{"formula": "Sc5Ag4Al", "sg": "P4/mmm, tetragonal", "case": "(100) in-plane biaxial strain of +1.5%", "xc": "HSE06", "DOS within ~0.2 eV of E_F [states/eV per atom]": 0.521, "strain energy E_s [meV/atom]": 2.558, "direction-averaged in-plane stress σ_ip (positive for tension) [GPa]": 1.466}
{"formula": "Rh2CoNiAl4", "sg": "P4mm, tetragonal", "xc": "r2SCAN", "volume per atom [Å3/atom]": 12.4}
{"formula": "ordered MoVS0.5Te3.5", "sg": "P3m1, trigonal", "case": "under uniaxial strain of +0.5% in the [0001] direction", "xc": "rev-vdW-DF2", "mean transverse strain ε_trans [%]": -0.049}
{"formula": "MnS2", "sg": "R-3m", "xc": "r2SCAN+rVV10", "largest on-site spin moment [μ_B]": 3.107, "observed": "MnS2 (pyrite, Pa-3): ordered moment = 5 μB (for Mn)"}
{"formula": "CoCu5Ni2", "sg": "I4/mmm", "xc": "SevenNet-l3i5 (machine-learned potential)", "bulk modulus B [GPa]": 162}
{"formula": "ordered Cd0.25Hg0.75S", "sg": "P-43m, cubic", "case": "(110) in-plane biaxial strain of +1.5%", "xc": "r2SCANh", "calculated smallest direct gap [eV]": 0.632}
{"formula": "MnFe3PtNi3", "sg": "Imm2, orthorhombic", "xc": "vdW-DF2", "remark": "doubtful: it includes the strain energy of another functional's geometry", "ΔE_f [eV atom⁻¹]": -0.03}
{"formula": "Te4As3PS2", "sg": "Cm, monoclinic", "xc": "MACE-MPA-0+D3(BJ) (machine-learned potential)", "ΔE_f [eV atom⁻¹]": -0.01}
{"formula": "Ba2SrAl2SnO9", "sg": "P-3m1, trigonal", "xc": "r2SCAN", "volume per atom [Å3/atom]": 12.4}
{"formula": "NiAgIr6", "sg": "P4/mmm, tetragonal", "xc": "PBEsol", "lowest ω_opt(Γ) (< 0 if imaginary) [cm^-1]": 84.15}
{"formula": "PdNb2O6", "sg": "C2/m, monoclinic", "xc": "TASK", "remark": "doubtful", "CBM effective mass [m_0]": 1.52}
{"formula": "Fe2Ni9As", "sg": "P4/mmm, tetragonal", "case": "external pressure of 5 GPa", "xc": "LDA", "net magnetic moment μ [μ_B/atom]": 0.82}
{"formula": "ordered Cr3Sn0.5Si0.5", "sg": "P3, trigonal", "xc": "HSEsol", "DOS within ~0.4 eV of E_F [states/eV per atom]": 0.555}
{"formula": "Nb2Mo2AgCu3", "sg": "P4mm, tetragonal", "xc": "PET-OMat-S (machine-learned potential)", "lowest ω_opt(Γ) (< 0 if imaginary) [cm^-1]": -42.46}
{"formula": "ordered GaSe0.5S0.5", "case": "isolated sheet", "xc": "LDA+SOC", "remark": "doubtful", "electron affinity (EA) [eV]": 4.05}
{"formula": "Au2CuAgIn4Te8", "sg": "Amm2, orthorhombic", "case": "(001) in-plane biaxial strain of +3%", "xc": "N12", "volume per atom [Å3/atom]": 32.9}
{"formula": "ordered P2Te0.25Se2.75", "sg": "P1, triclinic", "xc": "r2SCAN+D3(BJ)", "volume per atom [Å3/atom]": 25.9}
{"formula": "PtCuNi", "sg": "P3m1", "xc": "AM05", "remark": "doubtful: it includes the strain energy of another functional's geometry", "ΔE_f [eV atom⁻¹]": 0.06}
{"formula": "Ga2Bi2Te5", "sg": "P-3m1", "xc": "r2SCAN+rVV10", "volume per atom [Å3/atom]": 30.3}
{"formula": "Sr2CaNP", "sg": "Imma, orthorhombic", "xc": "r2SCAN", "ΔE_f [eV atom⁻¹]": -1.09}
{"formula": "Pt6ZnSb", "sg": "P4/mmm, tetragonal", "case": "(001) in-plane biaxial strain of +2.4%", "xc": "HSE06", "DOS within ~0.2 eV of E_F [states/eV per atom]": 0.352}
{"formula": "FeCu2Ga3", "sg": "P4/mmm", "xc": "HSE06", "lowest ω_opt(Γ) (< 0 if imaginary) [cm^-1]": 83.18}
{"formula": "Sn4Se3SC4N4F4", "sg": "Pm", "case": "-1.5% biaxial strain in the (001) plane", "xc": "r2SCAN+rVV10", "calculated energy band gap [eV]": 2.78}
{"formula": "stannite Cu2HgSnS4", "case": "(001) in-plane biaxial strain of -1%", "xc": "PBEsol+D3(BJ)", "volume per atom [Å3/atom]": 20.5}
{"formula": "BaCo2Si", "sg": "P6_3/mmc, hexagonal", "case": "(0001) in-plane biaxial strain of -3.6%", "xc": "HSE06", "net magnetic moment μ [μ_B/atom]": 0.78}
{"formula": "ordered Hf0.5Ti0.5SnS4", "sg": "C2/m, monoclinic", "xc": "HSE06", "minimum first-shell distance around Ti [Å]": 2.434, "largest Ti–ligand distance in the first coordination shell [Å]": 2.483}
{"formula": "InAgSe2", "sg": "P-42_1m, tetragonal", "xc": "PET-OMat-S+D3(BJ) (machine-learned potential)", "elastic constant C44 [GPa]": 11.37, "Poisson's ratio from the Hill-averaged bulk and shear moduli": 0.365, "longitudinal sound velocity v_l (polycrystalline) [km/s]": 3.264, "polycrystalline transverse sound velocity [km/s]": 1.503, "θ_D from the mean sound velocity [K]": 176.8, "observed": "InAgSe2 (chalcopyrite, I-42d): Debye temperature = 138 K (single crystal); InAgSe2 (tetragonal chalcopyrite, I-42d): longitudinal speed of sound = 3.296 km/s (ceramic, ultrasonic resonance interference), transverse speed of sound = 1.515 km/s (ceramic, ultrasonic resonance interference)"}
{"formula": "Ti5WCo4", "sg": "P4/mmm, tetragonal", "xc": "rSCAN", "DOS within ~0.2 eV of E_F [states/eV per atom]": 0.981}
{"formula": "SrZnS2O8", "sg": "P-3, trigonal", "xc": "TASK", "CBM effective mass [m_0]": 0.65}
{"formula": "mercuric bromide", "sg": "Cmc2_1, orthorhombic", "case": "external pressure of 1.5 GPa", "xc": "LDA", "remark": "doubtful", "calculated smallest direct gap [eV]": 1.421, "observed": "HgBr2 (Cmc21) at ambient pressure: band gap = 3.3 eV"}
{"formula": "IrAlCl6", "sg": "C2/m, monoclinic", "xc": "r2SCAN+rVV10", "volume per atom [Å3/atom]": 22.0}
{"formula": "Hf2Zr6ON", "sg": "Fm-3m, cubic", "xc": "LDA", "DOS within ~0.2 eV of E_F [states/eV per atom]": 0.799}